Q: What does DFT-r2SCAN give for Ir4PtBe16Ge3 (space group No. 215)?
A: The net magnetization is 0.00 μ_B/atom.

Q: What does optB86b-vdW give for alpha-GeSe (space group No. 62)?
A: The cell volume per atom is 23.7 Å^3/atom.
Measurements on it find a volume of 22.57 Å³/atom (diffraction).

Task: estimate the r2SCAN+U with independent particles and r2SCAN+U's gap result for Ni3O4 (space group Cmmm) (gap: own, wavelength: 589, thickness: 500).
Answer: variation of the optical absorption onset with polarisation 0.12 eV, α at λ = 589 nm 13.85 per μm, photovoltaic efficiency limit for an absorber thickness of 500 nm 19.9 % and high-frequency dielectric constant ε∞ in the independent-particle approximation 7.48

Q: What does DFT-r2SCAN give for the (211) surface of KBa4B3N6 (space group Im-3m)?
A: The surface energy per unit area is 0.69 J m-2.

Q: What does RPBE give for Hf2MnIn (space group No. 123) (compare: mixture)?
A: The volume V from the Hammer–Hansen–Nørskov functional (RPBE) is 19.50 Å^3/atom, the RPBE enthalpy of formation ΔHf at 0 K is -0.147 eV/atom and the maximum local magnetic moment (RPBE) is 0.00 μ_B.

Q: What does r2SCAN+U give for KSr2LaFe2Os2O12 (space group P4/mmm)?
A: The net magnetization is 0.00 μ_B/atom.

Q: What does DFT-r2SCAN give for Hf3NbFe2 (space group No. 227)?
A: The formation energy is -0.07 eV/atom.

Q: What does DFT-r2SCAN give for CoMn2O5(OH) (space group No. 31)?
A: The site magnetic moment (max.) is 2.41 μ_B, the μ_0M_s is 0.00 T and the magnetic energy difference ΔE = E_other − EFM (lowest-energy other order) is -43 meV per magnetic atom.